When HfZr4NbN6 in Cm (+1.5% biaxial strain in the (001) plane) is calculated with DFT (r2SCAN), the cell parameter a is 16.91 Å, the lattice constant b is 3.262 Å, the c is 5.533 Å, the density is 8.314 g/cm³, the mean distance to the closest neighbouring atom is 2.248 Å and the shortest bond length from Nb to its first coordination sphere is 2.258 Å.
When PtPdSi2 in P4/mmm is calculated with PET-OMat-S (machine-learned potential), the enthalpy of formation is -0.25 eV per atom.
We ran DFT-PBEsol on In2GaAl2As5 in R3m and found that its enthalpy of formation is -0.29 eV per atom.
We ran MACE-MPA-0 (machine-learned potential) on Ba3SrO2Cl4 in Cm and found that its enthalpy of formation is -2.70 eV per atom.
We ran DFT (r2SCAN) on Cs2PbSnBr6 in Fm-3m and found that its CBM effective mass is 0.19 m_0.
We ran PBE+D3(BJ) on Mo2S3Se in C2/m (+1.6% (100) biaxial strain) and found that its mean atomic volume is 18.4 Å³/atom.
We ran DFT-PBE on GeSi4C5 in I-4m2 (keeping the SnSi4C5 lattice) and found that its total (electronic + ionic) dielectric constant is 10.9.
When β-zinc metaphosphate (uniaxial strain ε = -1% along [010]) is calculated with PET-OMat-S (machine-learned potential), the E_strained − E_unstrained is 0.291 meV/atom and the uniaxial stress σ (positive in tension) is -0.645 GPa.
We ran GW (G₀W₀@LDA) on potassium tantalate (KTaO3) in Amm2 and found that its theoretical Eg is 3.61 eV. Experimentally, KTaO3 (Pm-3m) has a band gap of 3.5 eV (powder, diffuse reflectance).
When TiNb3Ru8Al4 in R-3m is calculated with DFT-PBEsol, the average DOS within approximately ±0.4 eV of the Fermi level is 0.277 states/eV per atom.
When zinc-blende manganese mononitride (+2% (110) biaxial strain) is calculated with DFT (r2SCAN), the mean atomic volume is 9.6 Å³/atom.
When TmCo2In7 in I4/mmm is calculated with DFT-PBE, the enthalpy of formation is -0.11 eV per atom.
When manganese phosphorus trisulfide (MnPS3) in C2/m is calculated with hybrid DFT (HSE06), the theoretical minimum vertical band gap is 2.861 eV and the largest local magnetic moment (spin contribution) is 4.444 μB. Experiment gives it a band gap of 3.0 eV and an ordered moment of 4.43 μB (for Mn, by neutron diffraction).
When Sc3AlN4 in Pm is calculated with DFT-PBE, the mean atomic volume is 12.8 Å³/atom.
We ran SevenNet-0 (machine-learned potential) on θ-tantalum nitride in P-6m2 (+3% (0001) biaxial strain) and found that its lowest zone-center optical phonon frequency (negative if imaginary) is 415.8 1/cm.
We ran DFT (LDA) on GeSb4S4 in P-3m1 and found that its elastic stiffness constant C44 is 43.32 GPa and its νH is 0.239.
We ran MACE-MPA-0 (machine-learned potential) on Nb2WMo in Pmm2 (+2% (001) biaxial strain) and found that its mean atomic volume is 17.2 Å³/atom.
When HfTi2SiO8 in Pmm2 is calculated with DFT-PBEsol, the mean atomic volume is 11.4 Å³/atom.
We ran DFT-PBEsol on Sn3S2Se in Immm (-2% (100) biaxial strain) and found that its E_strained − E_unstrained is 7.393 meV/atom and its mean in-plane stress (negative in compression) is -2.340 GPa.
We ran PBE+U on K2Bi2Fe2O7 in P-3m1 and found that its cell parameter a is 6.034 Å and its c is 8.446 Å.
When Sc4AlN5 in R-3m (uniaxial strain ε = -1.5% along [11-20]) is calculated with PET-OMat-S (machine-learned potential), the mean atomic volume is 10.8 Å³/atom.
When Ti2SiGe in C2/m (-1.2% (001) biaxial strain) is calculated with DFT-PBE, the mean atomic volume is 15.2 Å³/atom.
When AgCu11Al4 in P-4m2 is calculated with EAM (force field) (remark: doubtful: it relaxed to a cell whose proportions differ from the given one's by over 8%), the lowest zone-center optical phonon frequency (negative if imaginary) is 56.84 1/cm.
When InGaAl2O6 in R3 is calculated with DFT (LDA) (remark: doubtful), the hole eff. mass (directional harmonic avg.) is 1.993 m_0.